Simulation summary

HgClI (space group P-4m2) by r2SCAN+D3(BJ) => calculated band gap 1.18 eV
ScAlB2N4 (space group P1), P1 ordering, 67% unlike pairs by MACE-MPA-0 (machine-learned potential) (remark: doubtful: the cells may differ in a second way, such as a distortion that only some of them made, so their differences needn't come from the stated change) => volume 11.1 Å³ per atom
YGaAl2N4 (space group P-42m) by revPBE => electron effective mass 0.24 electron masses
Au2AgSn (space group P-6m2), -2% biaxial strain in the (0001) plane by LDA => lattice constant a 4.081 Å, lattice constant c 5.644 Å, density 12.66 g/cm³, mean distance to the nearest neighbour 2.740 Å, shortest distance from Sn to its first shell of neighbours 2.760 Å, longest distance from Sn to its first shell of neighbours 2.760 Å
ordered GaTe0.5Se0.5 (space group P-6m2), [1-100] axis strained uniaxially by +0.8% by PBE+D3(BJ) => lowest optical phonon at the zone centre (negative if imaginary) 19.04 cm⁻¹
ceria (CeO2) (space group Fm-3m), +4.5% uniaxial strain along [111] by PBE+D3 => energy relative to the unstrained cell 10.73 meV/atom, uniaxial stress, positive in tension 5.506 GPa
magnesium manganese zinc oxide MgMn9Zn2O16 (space group C2) by PBE+U => magnetic moment 0.18 μB per atom
Sb2Te3, 2D sheet by PBE+D3(BJ) (remark: doubtful) => hole mass (harmonic mean over directions) 0.452 m_e
TaSiC2 (space group R3m) by LDA => lowest optical phonon at the zone centre (negative if imaginary) 140.3 cm⁻¹
MoSSe, 2D sheet, constrained to the GeSSe lattice by CHGNet 0.3.0 (machine-learned potential) (remark: without LO-TO splitting) => highest zone-center phonon 363 cm⁻¹
zirconium vanadium selenide ZrVSe4 (space group Pc), -2.4% (001) biaxial strain by SevenNet-0 (machine-learned potential) => volume 21.4 Å³ per atom
indium gallium sulfide InGaS3 (space group R3c), +3% (0001) biaxial strain, out-of-plane dimension fixed by SCAN => calculated band gap 0.38 eV; vs experiment: unstrained InGaS3 (P61): band gap = 2.73 eV (imaging spectroscopic ellipsometry)
barium cobalt indium oxide Ba4Co2In2O9 (space group Fmmm) by PBE+U => largest spin moment on one atom 2.510 μB
Co2Pd2Fe intermetallic (space group R3m) by PBEsol => magnetic moment 1.34 μB per atom
Ti6GaPb intermetallic (space group P-6m2), under 8 GPa pressure by PBEsol (remark: doubtful) => density of states within about 0.2 eV of the Fermi level 0.794 states/eV per atom
Li8TiGeO8 (space group Amm2) by r2SCAN => calculated band gap 5.06 eV